Task: estimate the r2SCAN+rVV10 result for Ra3BiBO3 (space group Pmn21).
Answer: volume per atom 27.7 Å^3/atom

Task: estimate the r2SCAN result for KLi3O2 (space group C2/m).
Answer: volume per atom 11.3 Å^3/atom

Task: estimate the r2SCAN result for Ca3Cu7Al2 (space group C2/m) (treated as non-magnetic).
Answer: volume per atom 16.6 Å^3/atom

Q: What does r2SCAN+rVV10 give for Ta2SiB2 (space group Cmmm) (treated as non-magnetic)?
A: The volume per atom is 11.4 Å^3/atom.

Q: What does r2SCAN give for yttrium oxytungstate (space group I-42m)?
A: The volume per atom is 13.0 Å^3/atom.
In the lab, Y2WO6 (P212121) shows a volume of 13.01 Å³/atom (diffraction).

Q: What does r2SCAN+rVV10 give for potassium hexachloroplumbate (space group Fm-3m)?
A: The volume per atom is 27.9 Å^3/atom.

Q: What does r2SCAN+rVV10 give for PbMg2I6 (space group P-3m1)?
A: The volume per atom is 36.7 Å^3/atom.

Q: What does r2SCAN+rVV10 give for BeInF3 (space group Pbcm)?
A: The volume per atom is 13.9 Å^3/atom.

Q: What does PBE give for CsY2Ga6 (space group P6/mmm)?
A: The volume per atom is 25.2 Å^3/atom.

Task: estimate the r2SCAN result for ScInSb2O8 (space group C2/c).
Answer: volume per atom 11.9 Å^3/atom

Q: What does r2SCAN+rVV10 give for GaZrSe (space group Pnma)?
A: The volume per atom is 19.2 Å^3/atom.

Task: estimate the LDA result for SrCaHg2O4 (space group R-3m).
Answer: volume per atom 17.6 Å^3/atom